| crystal | space group | case | functional | remark | result | measured |
|---|---|---|---|---|---|---|
| Al6NP3As2 | Pm | - | r2SCAN meta-GGA | - | ρ 3.026 g/cm³; average nearest-neighbor distance ⟨dNN⟩ 2.226 Å; lattice parameter a 6.550 Å; cell length b 3.792 Å; c-axis lattice parameter 9.250 Å; conventional-cell β 90.53 degrees | - |
| Ba2LaBiO6 | R-3 | - | r2SCAN meta-GGA | - | lowest Γ-point phonon frequency excluding acoustic modes (imaginary reported as negative) 29.94 cm-1 | - |
| Cu3AgTiTe4 | I222 | - | r2SCAN meta-GGA | - | average volume per atom 25 Å^3/atom | - |
| CaV2O4 | Fd-3m | - | MS1 | - | largest atomic spin magnetic moment 1.872 μ_B | CaV2O4 (monoclinic distorted CaFe2O4-type, P21/c): ordered moment = 1.01 μB (single crystal, for V, 6 K, single-crystal neutron diffraction) |
| MgNi4Ga3 | R-3m | - | r2SCAN meta-GGA | - | electronic DOS in a window of about ±0.2 eV centered on the Fermi energy 0.439 states/eV per atom | - |
| HfTi2PdNi3P4 | Pm | P = 8 GPa | r2SCAN meta-GGA | - | lattice parameter a 6.052 Å; cell length b 3.572 Å; c-axis lattice parameter 6.901 Å; ρ 7.577 g/cm³; average nearest-neighbor distance ⟨dNN⟩ 2.307 Å; shortest center-to-vertex distance in the Ni coordination polyhedron 2.196 Å | - |
| Rb2VBr2I4 | I4/mmm | - | WC | - | magnetic moment 0.1 μB/atom | - |
| C8H9N3O2Se2 | P-1 | - | BEEF-vdW | - | formation energy from the elements 0.0 eV/atom | - |
| HfSi4C4Sn | Cm | (001) plane strained biaxially by +3% | GAM | - | E_strain 12.65 meV/atom; average in-plane stress (σxx + σyy)/2 (tensile > 0) 2.861 GPa | - |
| Ga2Se3 | R-3 | - | TASK | doubtful: the gap is so narrow that the bands may be crossed or inverted | calculated band gap Eg 0.1 eV | Ga2Se3 (phase not stated): band gap = 1.9 eV |
| TiGe2 | Pnma | - | optB86b-vdW | doubtful: the cells may differ in a second way, such as a distortion that only some of them made, so their differences needn't come from the stated change | electronic DOS in a window of about ±0.4 eV centered on the Fermi energy 0.368 states/eV per atom | - |
| AgFeSnSe4 | Imma | (001) plane strained biaxially by +1% | DFT (PBEsol) | - | lattice parameter a 7.421 Å; cell length b 7.799 Å; c-axis lattice parameter 10.71 Å; ρ 6.409 g/cm³; average nearest-neighbor distance ⟨dNN⟩ 2.468 Å; shortest center-to-vertex distance in the Ag coordination polyhedron 2.583 Å | - |
| ordered W0.75Mo0.25O3 | Pmm2 | (010) plane strained biaxially by -1% | HSE06@PBE | - | calculated direct band gap 1.998 eV | - |
| skippenite (Bi2Se2Te) | - | (11-20) plane strained biaxially by +1.5% | r2SCAN+D3(BJ) | doubtful | directional harmonic mean hole mass ⟨1/mh*⟩⁻¹ 0.428 m_0 | - |
| CaSiSeO6 | P312 | - | DD-PBE0 | - | calculated band gap Eg 6.2 eV | - |
| chalcopyrite CuInSe2 | I-42d | - | GAM | - | formation energy from the elements -0.3 eV/atom | formation enthalpy = -200 kJ/mol |
| Au7Cu2In2 | Immm | - | r2SCAN meta-GGA | - | average volume per atom 18 Å^3/atom | - |
| TiSn3S7Te | P3m1 | -1.2% uniaxial deformation along [11-20] | r2SCAN+rVV10 | - | average volume per atom 23 Å^3/atom | - |
| CrRh2S4 | Fd-3m | - | r2SCAN meta-GGA | - | calculated band gap Eg 0.0 eV | - |
| CaHfPb2O6 | F-43m | - | r2SCAN+rVV10 | - | formation energy from the elements -2.3 eV/atom | - |
| Ag3Rh3Cu6Al4 | Cm | - | vdW-DF2 | - | electronic DOS in a window of about ±0.4 eV centered on the Fermi energy 0.296 states/eV per atom | - |
| NaLi3ZrSe2S2 | Cmm2 | - | r2SCAN meta-GGA | - | formation energy from the elements -1.5 eV/atom | - |
| ordered Cd0.5Zn0.5S0.75Se0.25 | P3m1 | - | DFT-LDA | - | formation energy from the elements -0.7 eV/atom | - |
| SbP | C2/m | - | r2SCAN meta-GGA | - | lattice parameter a 11.83 Å; cell length b 3.201 Å; c-axis lattice parameter 6.140 Å; ρ 4.564 g/cm³; average nearest-neighbor distance ⟨dNN⟩ 2.389 Å; conventional-cell β 107.1 degrees | - |